At the DFT-PBE level, epsilon1-Cu3Ge (space group Pmmn) shows a near-Fermi-level density of states (DOS, window half-width ≈ 0.2 eV) of 0.281 states/eV per atom.
Measurements on Ir (Fm-3m) find a shear modulus of 210 GPa (fcc, 293 K), a Young's modulus of 524 GPa (annealed), a C11 of 600 GPa (single crystal, 294 K) and a C12 of 242 GPa (fcc, 298 K). According to revPBE, face-centered cubic Ir has a near-Fermi-level density of states (DOS, window half-width ≈ 0.2 eV) of 0.954 states/eV per atom, an average Fermi velocity of 7.660 10⁵ m/s, a Hill-averaged shear modulus G_H of 217.2 GPa, an aggregate Young's modulus Y (VRH) of 536.5 GPa, an elastic constant C11 of 569.4 GPa and an elastic constant C12 of 222.2 GPa.
According to MS2, hexagonal HfN (space group #194) (remark: doubtful) has an average Fermi velocity of 5.151 10⁵ m/s.
At the MACE-MPA-0 (machine-learned potential) level, orthorhombic TiNbS₄ (space group #65) shows a bulk modulus B of 79 GPa.
According to DFT-r2SCAN, monoclinic Zr₃CN₂ (space group #12) has a near-Fermi-level density of states (DOS, window half-width ≈ 0.4 eV) of 0.263 states/eV per atom and an E_rel (reference: C2/m ordering, 50% unlike pairs) of -3.388 meV atom⁻¹.
At the DFT-PBE level, tetragonal Mn₃NiF₈ (space group #111) shows a largest local spin magnetic moment μ_spin of 4.531 μ_B, a near-Fermi-level density of states (DOS, window half-width ≈ 0.4 eV) of 0.691 states/eV per atom and a spin polarisation near the Fermi level of 1.15 %.
According to DFT-PBEsol, tetragonal Sr₂TiCoO₆ (space group #123) (remark: doubtful: the k-mesh, or the interpolation on it, may be too coarse) has a total magnetic moment per atom of 0.16 μB/atom.
At the PET-OMat-S (machine-learned potential) level, monoclinic Li₂FeO₃ (space group #12) (biaxially strained by -2% in the (001) plane) shows a strain energy of 6.227 meV atom⁻¹ and a direction-averaged in-plane stress σ_ip (positive for tension) of -5.834 GPa.
According to DFT-PBEsol, rhombohedral PtCo₃GeS₂ (space group #166) (using the PtCo₃SnS₂ cell parameters) has a total magnetic moment per atom of 0.44 μB/atom.
At the DFT-PBEsol level, chalcopyrite MgSiP₂ (space group #122) shows a Hill-averaged shear modulus G_H of 32.04 GPa, an aggregate Young's modulus Y (VRH) of 84.22 GPa, an elastic constant C11 of 123.8 GPa, an elastic constant C12 of 54.75 GPa and an elastic constant C13 of 65.45 GPa.
According to DFT-r2SCAN, Li3Pb (space group Fm-3m) has a bulk modulus B of 27 GPa.
According to DFT-r2SCAN, a sheet of SnBiSbTe₄ (remark: doubtful) has an ionization potential of 4.87 eV.
At the DFT-r2SCAN level, Heusler TiFe₂Sn (biaxially strained by -2.4% in the (001) plane) shows a crystal density of 8.854 g/cm3, an average nearest-neighbor distance ⟨d_NN⟩ of 2.570 angstrom, a smallest first-neighbour distance of titanium of 2.570 angstrom, a maximum distance from Ti to its first-shell neighbors of 2.570 angstrom and a strain perpendicular to the (001) plane of 1.732 %.
When unstrained Ba2ZrTiO6 (alloy, Pm-3m) is measured, the band gap is 3.3 eV (diffuse reflectance). At the DFT (LDA) level, Ba2ZrTiO6 (space group P4/mmm) (+3% biaxial strain in the (100) plane) shows a theoretical bandgap of 1.85 eV.
According to PET-OMat-S (machine-learned potential), rhombohedral ordered In₀.₅Sc₀.₂₅Al₀.₂₅N (space group #160) has an atomic volume of 11.5 Å^3/atom.
Measurements on Ba2BiTaO6 (R-3) find a band gap of 3.2 eV (film, 40 nm, optical absorption). At the TPSS level, rhombohedral Ba₂BiTaO₆ shows a theoretical E_g (direct) of 2.680 eV.